Computed values

- AlB2-type tungsten diboride [P6/mmm]: r2SCAN+D3(BJ)-ATM+SOC calculated E_gap 0.00 eV; vs observed: WB2 (P63/mmc): band gap = 0 eV (metallic, no gap)
- Mg4Mn3RuAl4 [Immm]: r2SCAN meta-GGA (remark: doubtful) average volume per atom 19.4 Å3/atom
- L12 LaPb3 [Pm-3m]: DFT (PBEsol) electronic density of states near the Fermi level (within about 0.4 eV) 0.588 states/eV per atom, G_VRH 25.86 GPa, aggregate Young's modulus Y (VRH) 67.18 GPa, elastic stiffness c11 79.99 GPa, elastic stiffness c12 43.52 GPa, elastic stiffness c44 32.68 GPa
- Ba2AgO4 [I4/mmm]: SevenNet-l3i5 (machine-learned potential) average volume per atom 17.1 Å3/atom
- ordered Zr3ZnAl0.5In1.5 [I4mm], on the lattice of Ti6Zn2AlIn3: r2SCAN meta-GGA lowest ω_opt(Γ) (< 0 if imaginary) 97.83 1/cm
- Pb2Fe2OS2F2 [I4/mmm], on the lattice of Ba2Fe2OS2F2: r2SCAN meta-GGA net magnetization 0.89 μB/atom
- ordered In0.5Ga0.5N [P3m1], at 3 GPa: B1WC average volume per atom 13.0 Å3/atom
- RhAsTe [P213]: DFT-LDA heat of formation -0.54 eV per atom